Computed values

compound & space group & case & method & remark & result & expt. \\
\hline
CsRb4I5 & Immm & (001) surface, 13.0 Å film & r2SCAN meta-GGA & - & ionization energy 5.36 eV & - \\
LiSrP & P63/mmc, No. 194 & neutral P vacancy, 24-atom supercell, referenced to the pure elements & r2SCAN meta-GGA & - & formation energy 4.82 eV & - \\
BaSr & P-3m1, No. 164 & (10-10) slab, 14.7 Å thick & DFT-LDA & doubtful: it includes the strain energy of another functional's geometry & surface energy 0.39 J/m2 & - \\
Ba2TaN3 & C2/c, No. 15 & (001) slab, 13.2 Å thick & rev-vdW-DF2 & - & electron affinity 1.90 eV & - \\
Sr4RuO6 & R-3c, No. 167 & - & GGA-PBEsol & - & net magnetic moment 0.18 μB/atom & - \\
Ca3YNi8 & Cm & neutral Ca vacancy (next to 3 Ca, 12 Ni and 1 Y), 36-atom cell, from the pure elements & r2SCAN+rVV10 & - & formation energy 0.89 eV & - \\
Zr2Al3 & P4/m, No. 83 & (110) slab, 14.0 Å thick & r2SCAN meta-GGA & - & density of states within about 0.2 eV of the Fermi level 0.624 states/eV per atom & - \\
BaAgGaGe2 & I-4m2 & (100) surface, 4.6 Å film & GGA-PBEsol & - & theoretical band gap 0.00 eV & - \\
Bi4O7 & P-1, No. 2 & - & TPSS & doubtful: it includes the strain energy of another functional's geometry & formation energy -1.15 eV/atom & - \\
Ti2Sn3SSe9 & Cm, No. 8 & two-dimensional crystal, 2-layer stack & HSE06+D3(BJ) & - & theoretical band gap 0.00 eV & - \\
HgZn2Te3 & Imm2 & - & GGA-PBEsol & - & theoretical smallest direct gap 0.433 eV & - \\
Pd4Pt4SiGe3 & I4mm, No. 107 & - & PBEsol+DMFT & - & largest lasting moment of a d shell in the paramagnet 0.000 μB; largest instantaneous moment of a d shell 0.713 μB; mass enhancement of the quasiparticles 1.016 & - \\
Sc6InGa & P4/mmm & Si substituting for Ga, 1 in 4 & DFT-LDA & - & density of states within about 0.4 eV of the Fermi level 1.379 states/eV per atom & - \\
Pb3CdSeTe3 & Amm2 & (010) surface, 17.6 Å film & HISS & - & electron affinity 3.69 eV & - \\
Nb2WCN2 & P-6m2 & neutral Nb vacancy, 24-atom cell & GGA-PBEsol & - & density of states within about 0.4 eV of the Fermi level 0.246 states/eV per atom & - \\
Hf2ZrCo3 & P4/mmm & Ir substituting for Co (14-fold site), 1 in 12 & GGA-PBEsol & - & density of states within about 0.4 eV of the Fermi level 0.942 states/eV per atom; spin polarisation near the Fermi level -3.99 %; net spin moment of the cell 6.98 μB; largest spin moment on one atom 0.961 μB & - \\
Ga2AlP3 & C222, No. 21 & - & r2SCAN meta-GGA & doubtful & mean electron effective mass 0.37 m_e & - \\
ScAu8Ga2 & C2/m, No. 12 & (001) slab, 13.0 Å thick & PET-OMat-S (machine-learned potential) & - & surface energy 0.69 J/m2 & - \\
Sr2Au3Ga6 & P31m, No. 157 & neutral Au self-interstitial, 33-site supercell & r2SCAN+SOC & - & density of states within about 0.4 eV of the Fermi level 0.375 states/eV per atom & - \\
MnFe2Ni3 & Amm2, No. 38 & (110) slab, 7.4 Å thick & GGA-PBEsol & - & density of states within about 0.2 eV of the Fermi level 1.200 states/eV per atom; spin polarisation near the Fermi level -29.14 %; largest spin moment on one atom 3.499 μB & - \\
Cd4HgTe5 & I-4m2, No. 119 & (100) slab, 6.9 Å thick & HSE06 hybrid DFT & - & theoretical band gap 1.95 eV & bulk Cd4HgTe5 (alloy, F-43m): band gap = 1.05 eV (300 K, optical transmission) \\
ScBiSb2Se6 & Cm, No. 8 & - & r2SCAN+D3(BJ) & - & hole mass (harmonic mean over directions) 0.458 m_e & - \\
Ca3LaY3Te8 & R-3m & neutral Te-on-Ca antisite, 30-atom cell, from the pure elements & GGA-PBEsol & doubtful: the cell, or its vacuum, may be too small for this result & formation energy 3.12 eV & - \\
MoPO4F & C2/c, No. 15 & - & GGA-PBEsol & - & formation energy -2.14 eV/atom & - \\